When LiLaPtSn in P6₃mc is calculated with DFT-PBE, the volume is 22 Å³/atom. We ran DFT-r2SCAN on SiBO₃F in R3 and found that its volume is 28 Å³/atom. We ran optB86b-vdW on Lu₃YTeSe₅ in Cm and found that its volume is 25 Å³/atom. When CrAsTe in Pca21 is calculated with DFT-PBE, the volume is 22 Å³/atom. In experiments on LiInS2 (Pna21), the volume is 22.43 Å³/atom (diffraction). We ran DFT-r2SCAN on orthorhombic LiInS₂ and found that its volume is 23 Å³/atom. When Cs₃Cl₂ in R3̄m is calculated with r2SCAN+rVV10, the volume is 54 Å³/atom. We ran DFT-r2SCAN on Cs₂SF₆ in Fm3̄m and found that its volume is 20 Å³/atom. We ran DFT-PBE on RbPbBr₃ in Pnma and found that its volume is 38 Å³/atom. We ran DFT-r2SCAN on BaInAl in P6̄m2 and found that its volume is 34 Å³/atom. Experimentally, Cd(OH)2 (Cm) has a volume of 9.85 Å³/atom (diffraction). When Cd(OH)₂ in Cm is calculated with r2SCAN+D4, the volume is 10 Å³/atom. When LiW₂BO₈ in Pnn2 is calculated with DFT-r2SCAN, the volume is 12 Å³/atom. Experiment gives CsPbBr3 (Pnma) a volume of 39.66 Å³/atom (293 K, diffraction). We ran HSEsol on CsPbBr3 in P63mc and found that its volume is 41 Å³/atom. Experiment gives Lu3InN (Pm-3m) a volume of 20.39 Å³/atom (diffraction). We ran DFT-PBE on antiperovskite Lu₃InN and found that its volume is 21 Å³/atom. Experimentally, Pt2Te3 (R-3m) has a volume of 23.54 Å³/atom (diffraction). We ran optB86b-vdW on Pt₂Te₃ in P3̄m1 and found that its volume is 28 Å³/atom. When MgZn2-type CeOs₂ is calculated with DFT-PBE, the volume is 18 Å³/atom. When EuB₂O₃F₂ in P31m is calculated with DFT-r2SCAN, the volume is 10 Å³/atom.